Calculated properties

zirconium trichloride (ZrCl3) (P63/mcm), ε_biax = +1.6% in the (0001) plane
functional: r2SCAN+D3(BJ)
lattice constant a: 6.445 Å
c lattice constant: 5.997 Å
volumetric mass density: 3.042 g cm⁻³
mean distance to the closest neighbouring atom: 2.545 Å
min. Zr–1NN distance: 2.545 Å
maximum distance from Zr to its first-shell neighbors: 2.545 Å
expt.: unstrained ZrCl3 (phase not stated): density = 3 g/cm³ (291 K); unstrained ZrCl3 (β-TiCl3 type, P63/mcm): a = 6.38 Å (X-ray diffraction)

Ni12FeMn3 (P4/mmm)
functional: RPBE
remark: doubtful: it includes the strain energy of another functional's geometry
E_form: -0.04 eV/atom

Pd2Co5 (C2/m), ε_biax = +3% in the (100) plane, all other strains zero
functional: EAM (force field)
total energy per atom referenced to zero strain: 26.48 meV per atom
avg. in-plane stress (+ = tension): 10.73 GPa

zirconium silicate (ZrSiO4) (F-43m)
functional: SevenNet-l3i5+D3(BJ) (machine-learned potential)
volume per atom: 23.9 Å3/atom
expt.: ZrSiO4 (I41/amd): volume = 10.94 Å³/atom (diffraction)

Ni3CoGe2Si2 (Pm)
functional: rSCAN
remark: doubtful: it includes the strain energy of another functional's geometry
E_form: -0.33 eV/atom

GaSiGe2 (P-1)
functional: PBE
remark: doubtful
electronic density of states near the Fermi level (within about 0.4 eV): 0.336 states/eV per atom

niobium diselenide (NbSe2), two-dimensional structure, -2.4% equibiaxial in-plane strain
functional: PBEsol
work function: 5.47 eV

Mo4SeTe7 (P3m1)
functional: LDA
volume per atom: 23.1 Å3/atom